| Crystal | Space group | System | Functional | Remark | Formation energy [eV per atom] | observed |
|---|---|---|---|---|---|---|
| hexagonal ordered Ir2Ge0.5Si0.5 | P-6m2, #187 | - | PW91 | - | -0.15 | - |
| LiNbO3-type manganese metastannate | - | - | WC | doubtful: it includes the strain energy of another functional's geometry | -1.53 | - |
| hexagonal manganese vanadium phosphide (Mn3V2P4) | P63/mmc, #194 | - | PBE | - | -0.39 | - |
| orthorhombic Hf3VCN3 | Amm2, #38 | spins ferromagnetic | optB88-vdW | doubtful: it includes the strain energy of another functional's geometry | -1.72 | - |
| rhombohedral calcium cobalt titanium oxide (CaCo2TiO6) | R32, #155 | - | BLYP | doubtful: it includes the strain energy of another functional's geometry | -1.97 | - |
| L10 iron platinum | P4/mmm, #123 | - | SevenNet-0 (machine-learned potential) | - | -0.23 | formation enthalpy = -45.9 kJ/mol (give or take 0.02) |
| orthorhombic sodium iron aluminum fluoride (NaFeAlF6) | Imma, #74 | - | PBE+U | - | -3.22 | - |
| Al5PAs4 | R3m | - | r2SCAN+D3(BJ) | doubtful: it includes the strain energy of another functional's geometry | -0.62 | - |